First-principles data

* VMo4Si10 (I4/mmm), +1.6% uniaxial strain along [001], other dimensions held: PBEsol N(E) within ~0.4 eV of E_F 0.210 states/eV per atom, strain energy 4.871 meV/atom, uniaxial stress σ (positive in tension) 7.408 GPa
* HfZrCN (R3m): LDA N(E) within ~0.2 eV of E_F 0.242 states/eV per atom, Fermi velocity averaged over the Fermi surface 8.506 10⁵ m/s
* thortveitite-type Mn2P2O7 (C2/m), at 3 GPa: r²SCAN mean atomic volume 11.2 Å^3/atom [measured: Mn2P2O7 (C2/m) at ambient pressure: volume 11.45 Å³/atom (diffraction)]
* NiSi (Pmmn), -1.2% uniaxial strain along [010]: r²SCAN min. optical phonon freq. at Γ (imag. as negative) 185.7 cm^-1
* Rb2Co2Nb4O13 (C2/m): r²SCAN maximum site-projected spin moment 2.690 μ_B
* Al2Cu (P-3m1): PET-OMAD-S (machine-learned potential) (remark: without LO-TO splitting) highest phonon wavenumber at q = 0 (without LO–TO splitting) 327 cm^-1
* rock salt NaBr (Fm-3m): HSE06@PBE calculated band gap E_g 5.17 eV [measured: band gap 7.1 eV]
* gray antimony (Sb): HSE06 calculated band gap E_g 0.00 eV [measured: Sb (amorphous): band gap 0.1 eV]
* ZrO2 (P42/nmc): PBEsol (remark: without LO-TO splitting) highest phonon wavenumber at q = 0 (without LO–TO splitting) 641 cm^-1 [measured: highest zone-centre phonon 648 cm⁻¹ (tetragonal, powder, Raman spectroscopy)]
* rutile VO2 (P42/mnm): PBEsol mass density 4.768 g cm⁻³, mean NN distance 1.906 Å, a 4.538 Å, cell length c 2.804 Å, average distance from the V site to its 6 nearest neighbors 1.910 Å [measured: density 4.65 g/cm³ (tetragonal, theoretical density), a = 4.554, c = 2.856 Å (rutile, high-temperature metallic phase)]
* CrTi4NbN6 (P-3m1): LAK magnetization M 0.19 μ_B/atom
* SiO2 (P6222): LDA (remark: doubtful: it includes the strain energy of another functional's geometry) total-energy difference E − E_P212121 1.32 meV/atom
* GeF2 (Fm-3m): LDA min. optical phonon freq. at Γ (imag. as negative) -98.34 cm^-1, average ε_∞ 3.900, long-wavelength refractive index n_∞ averaged over polarisation directions 1.975, birefringence (n_e − n_o) 0.000
* IrAl2 (P4/mmm), +1% uniaxial strain along [110]: RPBE N(E) within ~0.2 eV of E_F 0.315 states/eV per atom, Fermi velocity averaged over the Fermi surface 8.580 10⁵ m/s, strain energy 0.547 meV/atom, uniaxial stress σ (positive in tension) 1.002 GPa
* NiSe (P42/mmc), +3% uniaxial strain along [001]: PET-OMat-S (machine-learned potential) mean atomic volume 18.7 Å^3/atom [measured: unstrained NiSe (P63/mmc): volume 15.51 Å³/atom (diffraction)]
* TiTe2, sheet: PBEsol N(E) within ~0.2 eV of E_F 0.498 states/eV per atom